[optB86b-vdW] Ge1 Si3 W2(010) surface [Amm2, No. 38], 9.1 Å thick layer: work function = 4.56 eV
[DFT (PBEsol)] WIrO4 [Cmmm], (100) surface, 9.8 Å film: work function = 5.46 eV
[DFT (PBE)] PtNi3 intermetallic, thin film exposing the (111) face, approximately 8 Å thick, with Fe on the outermost Pt sites: work function = 5.00 eV
[DFT (PBE)] PbSi2Ge3 [I-4m2], (100) surface, 6.2 Å film: work function = 4.34 eV
[r2SCAN+rVV10] C1 N1 Nb2(010) surface [Pmmn, No. 59], 4.4 Å thick layer: work function = 3.30 eV
[DFT (PBE)] SnSi2CGe2 [Imm2], (100) surface, 5.4 Å film: work function = 4.64 eV
[DFT (r2SCAN)] AgCu [C2/m], (001) surface, 4.3 Å film (remark: doubtful): work function = 4.50 eV
[PBE+D3(BJ)] Ge1 Se4 Sn1 [P2/m, No. 10], nanosheet, 3 monolayers (remark: doubtful): work function = 5.67 eV
[DFT (PBEsol)] Ta5NbN6 (tantalum niobium nitride) [P-62m, No. 189], (10-10) slab, 4.5 Å thick layer: work function = 4.60 eV
[DFT (PBE)] GaAl4N5 (gallium aluminum nitride) [C2/m, No. 12], (100) slab, 4.2 Å thick layer: work function = 4.86 eV
[DFT (PBE)] LiAg2Ge (lithium silver germanide) [Fm-3m, No. 225], (110) slab, 6.8 Å thick layer: work function = 4.18 eV
[DFT (PBE)] PdNiSi2 [Pmn21], (010) surface, 5.4 Å film: work function = 4.83 eV
[DFT (PBE)] RuNiGe2 (ruthenium nickel germanide) [Pmn21, No. 31], (100) slab, 4.7 Å thick layer: work function = 4.62 eV
[DFT (PBEsol)] BaTl2 [P63/mmc], (10-10) surface, 13.6 Å film: work function = 3.97 eV
[DFT (PBEsol)] PdNi5 intermetallic [C2/m, No. 12], (100) slab, 15.1 Å thick layer: work function = 4.73 eV
[DFT (r2SCAN)] β-MoSi2(0001) surface, 6.6 Å thick layer: work function = 4.22 eV [expt.: MoSi2 (I4/mmm): work function 4.73 eV]
[DFT-LDA] C2 Si1 Zr1(11-20) surface [R3m, No. 160], 4.9 Å thick layer: work function = 3.89 eV
[optB88-vdW] Ge1 Mo1 Si1(100) surface [Cmmm, No. 65], 7.0 Å thick layer: work function = 4.25 eV
[PW91] rock-salt ZnO [Fm-3m], (110) surface, 9.2 Å film: work function = 5.27 eV [expt.: ZnO (P63mc): work function 4.6 eV (catalyst support, n-type)]
[DFT-LDA] 3R-TaS2 [R3m, No. 160], nanosheet, 1L nanosheet: work function = 6.17 eV [expt.: TaS2 (P63/mmc): work function 5.6 eV]
[DFT-LDA] IrPt4 [I4/m], (001) surface, 5.9 Å film: work function = 5.94 eV
[DFT (PBE)] Heusler TiFe2Sn(110) surface, 10.5 Å thick layer (remark: doubtful): work function = 4.34 eV
[DFT-LDA] P1 Te2 Zr2, nanosheet: work function = 5.29 eV
[DFT-LDA] ThCr2Si2-type SrCo2P2 [I4/mmm], (101) surface, 3.5 Å film: work function = 4.79 eV
[DFT (PBEsol)] TiCrN2 (titanium chromium nitride) [P4/mmm, No. 123], (110) slab, 4.2 Å thick layer: work function = 3.36 eV
[DFT (PBEsol)] SnIrO4 (tin iridium oxide) [I41md, No. 109], (110) slab, 6.9 Å thick layer: work function = 6.27 eV
[DFT (r2SCAN)] KIn2Ga2 intermetallic [I4/mmm, No. 139], (100) slab, 6.9 Å thick layer: work function = 3.62 eV
[optB86b-vdW] Lu2Pd2In [P4/mbm], (100) surface, 3.8 Å film: work function = 3.46 eV
[DFT-LDA] As1 Co1 I1 Ni1 [P3m1, No. 156], nanosheet, 1L nanosheet (remark: doubtful): work function = 3.71 eV
[DFT (PBEsol)] Ga [Cmce], (010) surface, 11.5 Å film: work function = 4.51 eV [expt.: Ga (orthorhombic, Cmce): work function 4.2 eV]
[DFT (PBEsol)] D022-TiGa3(100) surface, 7.5 Å thick layer: work function = 4.43 eV
[DFT (PBEsol)] La2HgPbSi2 (lanthanum mercury lead silicide) [Imm2, No. 44], (010) slab, 4.6 Å thick layer: work function = 2.91 eV